{"formula": "WO3", "sg": "Pm-3m", "xc": "PBEsol", "calculated lowest direct band-gap energy E_dir [eV]": 1.577, "lab value": "WO3 (P21/c): smallest direct gap 3.5 eV (direct optical gap, photoelectrochemical)"}
{"formula": "Li7Al3", "sg": "C2/m", "case": "using the Ag7Al3 cell parameters", "xc": "LDA", "remark": "doubtful", "density of electronic states g(E) within roughly 0.2 eV on either side of the Fermi level [states/eV per atom]": 0.383}
{"formula": "Hf4InC2Sb", "sg": "P-6m2", "xc": "TPSS", "remark": "doubtful: the average over energy may be far from the value at the Fermi level itself, and can even change the other way", "density of electronic states g(E) within roughly 0.2 eV on either side of the Fermi level [states/eV per atom]": 0.334}
{"formula": "Hf6PtSn", "sg": "P-3", "xc": "PBEsol", "volume per atom [Å³/atom]": 19.9}
{"formula": "SrIr2In9", "sg": "P6/mmm", "xc": "LDA", "density of electronic states g(E) within roughly 0.4 eV on either side of the Fermi level [states/eV per atom]": 0.326}
{"formula": "MoInO4", "sg": "Cmmm", "xc": "BEEF-vdW", "remark": "doubtful", "CBM effective mass [mₑ]": 0.64}
{"formula": "Ba4Cu2Au", "sg": "P-1", "case": "C2/m-type ordering", "xc": "r²SCAN", "lattice constant a [angstrom]": 4.978, "b-axis length [angstrom]": 8.079, "cell length c [angstrom]": 8.215, "density ρ [g/cc]": 5.319, "mean nearest-neighbour distance [angstrom]": 2.953}
{"formula": "InB3N2As2", "sg": "P-6m2", "xc": "vdW-DF3-opt1", "density of electronic states g(E) within roughly 0.2 eV on either side of the Fermi level [states/eV per atom]": 0.394}
{"formula": "LaMnSiN", "sg": "P4/nmm", "case": "under uniaxial strain of -3.6% in the [001] direction", "xc": "HSE06", "net spin moment [μB per atom]": 0.71}
{"formula": "FeIr2Zn", "sg": "R-3m", "case": "all spins aligned parallel", "xc": "PBEsol", "lattice constant a [angstrom]": 2.701, "cell length c [angstrom]": 25.20, "density ρ [g/cc]": 15.82, "mean nearest-neighbour distance [angstrom]": 2.589}
{"formula": "RbPdF6", "sg": "R-3m", "xc": "optPBE-vdW", "heat of formation [eV atom⁻¹]": -1.77}
{"formula": "SrAg4Zn", "sg": "P-6m2", "case": "+1% biaxial strain in the (0001) plane", "xc": "HISS", "strain energy per atom [meV/atom]": 1.339, "mean in-plane normal stress in the tension-positive convention [GPa]": 0.896}
{"formula": "C6H6BIO2", "sg": "P-1", "xc": "rVV10", "volume per atom [Å³/atom]": 11.7, "lab value": "volume 12.37 Å³/atom (193 K, diffraction)"}
{"formula": "K2O", "case": "sheet", "xc": "PBEsol", "CBM depth below vacuum [eV]": 1.09}
{"formula": "Ti2AuAg", "sg": "Pmma", "case": "using the Zr2AuAg cell parameters", "xc": "r²SCAN", "mean nearest-neighbour distance [angstrom]": 2.869, "average nearest-neighbor distance at the 14-coordinate Ti site [angstrom]": 3.154}
{"formula": "Mn6Fe3Co2Ni", "sg": "Cm", "case": "ε_biax = +1.5% in the (001) plane", "xc": "HSEsol", "calculated VBM–CBM gap [eV]": 0.00}
{"formula": "TiSnPt3Se10", "sg": "P3m1", "xc": "optB88-vdW", "calculated VBM–CBM gap [eV]": 0.00}
{"formula": "Ba6Ni5O15", "sg": "R32", "xc": "AK13", "maximum site-projected spin moment [μB]": 1.608}
{"formula": "TiGeO4", "sg": "I-4", "case": "+1.5% biaxial strain in the (001) plane", "xc": "DD-RSH-CAM", "calculated lowest direct band-gap energy E_dir [eV]": 9.423}
{"formula": "Pb5GeO8", "sg": "P-1", "xc": "rev-vdW-DF2", "remark": "doubtful", "CBM effective mass [mₑ]": 1.48}
{"formula": "Hf2TaNiSi4", "sg": "Pmm2", "xc": "MACE-MPA-0 (machine-learned potential)", "volume per atom [Å³/atom]": 15.5}
{"formula": "Co9ZnGa2", "sg": "P4/mmm", "case": "-3% biaxial strain in the (001) plane", "xc": "CHGNet 0.3.0 (machine-learned potential)", "volume per atom [Å³/atom]": 11.3}
{"formula": "Mg2CuGaSe4", "sg": "I-4", "case": "at 6 GPa", "xc": "HSE06", "CBM effective mass [mₑ]": 0.19}
{"formula": "Ca2TiSnPN3", "sg": "Pm", "xc": "HSEsol", "calculated lowest direct band-gap energy E_dir [eV]": 0.856}